Simulation summary

PBE+U gives VFe8Zn3O16 (P-4m2) a net magnetic moment μ of 1.3 μB per atom.
vdW-DF-cx predicts that cubic barium calcium titanium oxide (BaCaTi2O6) (#225) has an electron effective mass of 0.57 m₀.
PBEsol gives tetragonal barium lead tin oxide (BaPbSn2O6) (#123) a cell volume per atom of 14 Å³ per atom.
r2SCAN predicts that trigonal GeMgNSb (#156) (remark: without LO-TO splitting) has a highest phonon wavenumber at q = 0 (without LO–TO splitting) of 668 cm⁻¹.
PBEsol gives rhombohedral indium vanadium germanide (InVGe2) (#160) a cell volume per atom of 19 Å³ per atom.
PBEsol predicts that zircon-type lutetium orthovanadate has a cell volume per atom of 13 Å³ per atom. Measurements on it find a volume of 12.80 Å³/atom (298 K, diffraction).
r2SCAN+D4 predicts that trigonal sulfur (#152) (+0.8% (11-20) biaxial strain) has a strain energy Es of 0.710 meV/atom and a half-trace of the in-plane stress tensor (compression negative) of 0.560 GPa.
AM05 predicts that trigonal copper aluminum ditelluride (#156) (-1% (0001) biaxial strain) has a wavenumber of the lowest-lying optical phonon at the Brillouin zone centre (negative if imaginary) of 36.01 cm⁻¹.
PBE gives monoclinic GeO6Si2 (#5) (+2% [001] uniaxial strain, lateral dimensions fixed) a computed bandgap of 4.5 eV.
r2SCAN predicts that cubic beryllium germanide (Be2Ge) (#225) has a cell volume per atom of 13 Å³ per atom.
r2SCAN predicts that tetragonal silver tungsten oxide (Ag4WO4) (#139) has an electron effective mass of 0.32 m₀.
r2SCAN+rVV10 gives α-mercurous molybdate a harmonic mean of the directional hole effective masses of 0.558 m₀.
LDA (VWN) predicts that cubic lead metastannate (#221) (5 GPa) (remark: doubtful) has a harmonic mean of the directional hole effective masses of 1.336 m₀.
PBEsol+SOC predicts that rock-salt strontium selenide (#225) has a computed bandgap of 2.0 eV. When it is measured, the optical gap is 3.73 eV (NaCl type, 300 K, absorption edge).
r2SCAN gives tetragonal aluminum tantalate (#115) a ΔEf of -3.0 eV/atom.
PBEsol predicts that rhombohedral indium gallium aluminum sulfide (InGa2AlS6) (#146) has a cell volume per atom of 19 Å³ per atom.
PBEsol predicts that hexagonal tungsten phosphide (#187) ((0001)-plane biaxial strain: +3%, cell clamped out of plane) has a wavenumber of the lowest-lying optical phonon at the Brillouin zone centre (negative if imaginary) of 356.8 cm⁻¹.
LDA predicts that a free-standing 2D crystal of indium aluminum gallium sulfide (In3Al2GaS6) (remark: doubtful) has a VBM depth below vacuum of 6.9 eV.
r2SCAN predicts that tetragonal lanthanum iridium phosphide (LaIrP) (#109) ((110)-plane biaxial strain: -2.25%, cell clamped out of plane) has a wavenumber of the lowest-lying optical phonon at the Brillouin zone centre (negative if imaginary) of 85.03 cm⁻¹.
HSE06@PBE gives InGaO3 (R3c) (+4.5% uniaxial strain along [0001], other dimensions held) a computed bandgap of 3.0 eV. Experimentally, unstrained InGaO3 (β-Ga2O3 type, C2/m) has a band gap of 3.3 eV (approximate).
r2SCAN gives V4S7Se (R3m) (remark: doubtful) a cell volume per atom of 18 Å³ per atom.
PET-MAD-S 1.6 (machine-learned potential) gives tetragonal copper silver chloride (CuAgCl2) (#123) (remark: without LO-TO splitting) a highest phonon wavenumber at q = 0 (without LO–TO splitting) of 230 cm⁻¹.
PBE gives monoclinic yttrium scandium indium nitride (YSc2In3N6) (#8) (-1.2% (001) biaxial strain) (remark: doubtful) a harmonic mean of the directional hole effective masses of 0.542 m₀.
PBEsol gives orthorhombic GeHfSiTi (#25) (4 GPa) a density of electronic states g(E) within roughly 0.2 eV on either side of the Fermi level of 0.524 states/eV per atom.